AgZnPO4 [I-4], Sb dopant on a P site, substitution level 1/5 / hybrid DFT (HSE06) / calculated largest spacing between adjacent energy levels near the Fermi level: 3.083 eV / calculated energy separation between the highest filled and lowest empty states: 3.083 eV
Hg3ZnTe4 [I-42m] / mTASK / calculated largest spacing between adjacent energy levels near the Fermi level: 0.302 eV / calculated energy separation between the highest filled and lowest empty states: 0.302 eV
FeZrBr6 [C2/m], S substituting for Br (site 2 of 2), 1 in 24 / DD-r2SCANH (remark: doubtful) / calculated largest spacing between adjacent energy levels near the Fermi level: 1.759 eV
Bi2SSeI2, Te substituting for I (site 2 of 2) in a sheet, 1 in 12 / HISS / calculated largest spacing between adjacent energy levels near the Fermi level: 1.570 eV / net μ_spin per cell: 1 μ_B / largest single-site spin moment (m_max): 0.473 μ_B
Na2Mn3Cl8 [R-3m], O dopant on a Cl site (3-fold site), substitution level 1/16 / DD-r2SCANH / calculated largest spacing between adjacent energy levels near the Fermi level: 4.191 eV / calculated energy separation between the highest filled and lowest empty states: 0.000 eV / net μ_spin per cell: 29 μ_B / largest single-site spin moment (m_max): 4.604 μ_B
rutile (TiO2) / HSE12 / calculated largest spacing between adjacent energy levels near the Fermi level: 3.964 eV / calculated energy separation between the highest filled and lowest empty states: 3.964 eV; vs experiment: band gap = 3.0 eV (rutile)
MgMn2Cl6 [C2/m], neutral Cl vacancy (next to 3 Mn), 36-atom simulation cell / BEEF-vdW (remark: not the ground state) / calculated largest spacing between adjacent energy levels near the Fermi level: 1.026 eV / calculated energy separation between the highest filled and lowest empty states: 0.793 eV
scheelite-type LuVO4 [I4_1/a], Ti dopant on a Lu site, substitution level 1/4 / hybrid DFT (HSE06) (remark: doubtful) / calculated largest spacing between adjacent energy levels near the Fermi level: 1.857 eV; vs experiment: undoped LuVO4 (I41/amd): band gap = 3.79 eV (normal-incidence reflectance maximum)